LAK predicts that Rb₂FrSbTe₄ in I4̄2m has a computed Eg^dir of 1.258 eV. DSH predicts that SrBaSbBr in R3m (same cell size and shape as BaSrSbI) has a computed Eg^dir of 2.345 eV. HSE06+D3(BJ) predicts that SnSe₂ in R3̄m has a computed Eg^dir of 1.265 eV. Measurements on SnSe2 (P-3m1) find a smallest direct gap of 1.62 eV (optical measurement). SCAN gives SnTi₄S₁₀ in C2/m a computed Eg^dir of 0.465 eV.